DFT results

Crystal  Symmetry  Theory  Remark  Result  observed
BiCdO2I  I4mm  DFT (r2SCAN)  -  calculated least direct gap 2.31 eV  BiCdO2I (alloy, I4/mmm): band gap 2.52 eV (nanostructure, optical absorption edge)
Pd1 Pt1 Se2  P4$_{2}$/m  DFT (r2SCAN)  -  density 9.52 g/cm³; energy above competing phases 6 meV/atom; cohesive energy 4.10 eV/atom  -
Mn2Fe4AlS8  Amm2  DFT (r2SCAN)  the magnetic order is undecided  largest atomic moment 4.07 μB; magnetisation 0.34 T; size of the spin polarisation at Fermi level 100 %; lead of parallel spins over the best other order -269 meV per magnetic atom  -
zircon-type NdCrO$_{4}$  -  r²SCAN+U  4f moments left out  net moment 0.0 μB per atom  -
Fr2 Np1 O6 U1  Fm$\bar{3}$m  r²SCAN+U  -  energy of formation -2.9 eV per atom  -
Co4 Li3 Mn1 O8  P$\bar{1}$  DFT (r2SCAN)  the magnetic order is undecided  net moment 0.4 μB per atom  -
As1 Fe1 Se1  P2$_{1}$2$_{1}$2$_{1}$  DFT (r2SCAN)  -  volume 16 Å³ per atom  -
CsFeF4  I-42m  r²SCAN+U  -  volume 24 Å³ per atom  -
Sr2CmTaO6  P1  hybrid DFT (HSE06)  -  calculated least direct gap 4.74 eV  -
F6 Li1 V2  R3  r²SCAN+U  -  density 3.53 g/cm³; energy above competing phases 39 meV/atom  -
Cs2RbYbCl5  P4/mmm  r²SCAN+rVV10  -  calculated least direct gap 0.42 eV  -
K4 O17 Ta6  Amm2  DFT (r2SCAN)  -  calculated band gap 1.9 eV  -
P2 Si1  Pnma  r²SCAN+rVV10  -  density 3.04 g/cm³; energy above competing phases 113 meV/atom; cohesive energy 4.03 eV/atom; states at Fermi level 0.19 per eV per atom  -
Hg3 K2 S4  Ibam  DFT (r2SCAN)  the crystal is unstable  energy given off on taking up O2 4.79 eV per molecule  -
As1 Cr2 Ga1 O8  Imm2  DFT (r2SCAN)  -  density 5.51 g/cm³; energy above competing phases 37 meV/atom; cohesive energy 4.83 eV/atom; states at Fermi level 0.13 per eV per atom  -
Ca1 Cd1 H4 O8 Si2  P1  DFT-PBEsol  -  energy of formation -2.0 eV per atom  -